{"formula": "ScTaO4", "sg": "P-4m2", "case": "at 4.5 GPa", "xc": "GW (G₀W₀@PBE)", "theoretical E_g^dir [eV]": 4.270}
{"formula": "WMoO6", "sg": "P4/n", "case": "-2.25% uniaxial strain along [100], other dimensions held", "xc": "AM05", "theoretical E_g^dir [eV]": 0.828}
{"formula": "wurtzite InP", "sg": "P63mc", "xc": "DFT (PBE)", "theoretical E_g^dir [eV]": 0.498, "measured": "InP (P63mc): band gap = 1.42 eV (nanostructure, 300 K, photoluminescence)"}
{"formula": "orthorhombic Si₂CN₄", "sg": "No. 41", "case": "(001) biaxial strain, ε_∥ = +2%, ε_⊥ = 0", "xc": "GFN1-xTB (tight binding)", "theoretical E_g^dir [eV]": 3.912}
{"formula": "rhombohedral BST 50/50", "sg": "No. 160", "case": "(0001) biaxial strain, ε_∥ = +2%, ε_⊥ = 0", "xc": "r²SCANh", "theoretical E_g^dir [eV]": 3.552, "measured": "BaSrTi2O6 (alloy, Pm-3m): smallest direct gap = 3.96 eV (film, optical transmittance)"}
{"formula": "BiSbSe2Te", "case": "sheet, +1% biaxial strain in its plane", "xc": "PBE0@PBE", "theoretical E_g^dir [eV]": 2.184}
{"formula": "α-quartz silicon(IV) oxide", "sg": "No. 154", "xc": "PW91", "theoretical E_g^dir [eV]": 5.978, "measured": "SiO2 (P42/mnm): optical gap = 8.75 eV (single crystal, 290 K, optical absorption threshold)"}
{"formula": "trigonal magnesium silicon nitride", "sg": "No. 156", "case": "under biaxial strain of +1% in the (0001) plane", "xc": "GW (G₀W₀@PBE)", "theoretical E_g^dir [eV]": 2.637, "measured": "MgSiN2 (Pna21): smallest direct gap = 6.35 eV (film, optical transmittance)"}
{"formula": "cubic boron monoarsenide", "xc": "GW (G₀W₀@PBEsol)", "theoretical E_g^dir [eV]": 4.100, "measured": "smallest direct gap = 4.12 eV (zinc blende, 300 K, spectroscopic ellipsometry)"}
{"formula": "trigonal Ga₄TeSeS₂", "sg": "No. 156", "case": "under biaxial strain of -2% in the (0001) plane", "xc": "r²SCAN+D3(BJ)", "theoretical E_g^dir [eV]": 0.762}
{"formula": "MgZnSc4O8", "sg": "F-43m", "xc": "PBE0", "theoretical E_g^dir [eV]": 6.108}
{"formula": "monoclinic Pb₆HgZnTe₈", "sg": "No. 10", "xc": "r2SCAN meta-GGA", "theoretical E_g^dir [eV]": 0.716}
{"formula": "trigonal ordered WS₁.₅Se₀.₅", "sg": "No. 156", "xc": "rev-vdW-DF2", "theoretical E_g^dir [eV]": 1.359}
{"formula": "triclinic ordered BeI₁.₂₅Br₀.₇₅", "sg": "No. 1", "case": "under biaxial strain of -1% in the (001) plane", "xc": "HSE06@PBE", "theoretical E_g^dir [eV]": 5.344}
{"formula": "monoclinic Cd₆S₂SeTe₃", "sg": "No. 8", "case": "under biaxial strain of +1% in the (001) plane", "xc": "HSE06@PBE", "theoretical E_g^dir [eV]": 1.369}
{"formula": "wurtzite gallium mononitride", "sg": "No. 186", "xc": "DFT (PBE)", "theoretical E_g^dir [eV]": 1.739, "measured": "band gap = 3.4 eV (wurtzite, optical)"}